{"compound": "double perovskite Ca2NiWO6", "method": "DFT-r2SCAN", "V/N [Å^3/atom]": 11.4, "experiment": "volume 11.50 Å³/atom (diffraction)"}
{"compound": "BeSiP2", "space_group": "I-42d", "method": "the RPA on a reaction (on r²SCAN's orbitals)", "energy released by reactive uptake of O2 in the random-phase approximation [eV per molecule]": 9.21}
{"compound": "Na2ZnSn3", "space_group": "Cm", "method": "DFT-r2SCAN", "net magnetic moment μ [Bohr magnetons per atom]": 0.00}
{"compound": "Sr2CuTeO6", "space_group": "I4/m", "method": "DFT-HSE06", "calculated band gap [eV]": 3.57}
{"compound": "aluminium phosphate", "space_group": "P2_1", "method": "DFT-r2SCAN", "formation energy from the elements [eV per atom]": -2.85, "experiment": "AlPO4 (phase not stated): formation enthalpy -1733.8 kJ/mol, or -2.9949 eV/atom (single crystal, 298 K)"}
{"compound": "AgCdAlTe3", "space_group": "Cm", "method": "DFT-HSE06", "HSE06 bulk modulus [GPa]": 42.4, "shear modulus calculated with the HSE06 hybrid functional [GPa]": 16, "HSE06 Young's modulus [GPa]": 43}
{"compound": "Al2SiTe", "space_group": "I-42d", "method": "G0W0 from r²SCAN, before the exciton", "calculated E_g (G0W0, no excitonic correction) [eV]": 1.85}
{"compound": "Fe7Ni5", "space_group": "P4/mmm", "method": "DFT-r2SCAN", "V/N [Å^3/atom]": 11.3}
{"compound": "Y4Cd3In", "space_group": "R-3m", "method": "DFT-r2SCAN", "G [GPa]": 33, "Young's modulus [GPa]": 84}
{"compound": "TaTc(221) surface", "space_group": "Pm-3m", "method": "DFT-r2SCAN", "surface energy γ [J m⁻²]": 3.52}
{"compound": "K2SrCdSb2(010) surface", "space_group": "Pmc2_1", "method": "DFT-r2SCAN", "surface energy γ [J m⁻²]": 0.26}
{"compound": "pyrite-type magnesium ditelluride", "method": "diffusion Monte Carlo on cohesion (with LDA's fixed nodes)", "E_coh (DMC) [eV per atom]": 2.86}
{"compound": "NbRhSb", "space_group": "F-43m", "method": "DFT-r2SCAN", "relative energy of the ZrBeSi-type structure [meV atom⁻¹]": 98}
{"compound": "MnCo2Al4", "space_group": "R-3m", "system": "(01-12) surface", "method": "DFT-r2SCAN", "workfunction [eV]": 4.15}
{"compound": "calcium magnesium metasilicate diopside", "method": "the RPA on formation and cohesion (on r²SCAN's orbitals)", "cohesive energy in the random-phase approximation [eV per atom]": 5.90, "RPA energy of formation ΔE_f [eV per atom]": -3.25, "experiment": "formation enthalpy -3206.2 kJ/mol (diopside, 298 K)"}
{"compound": "AgVP2S6", "space_group": "P1", "method": "DFT-HSE06", "calculated band gap [eV]": 1.76}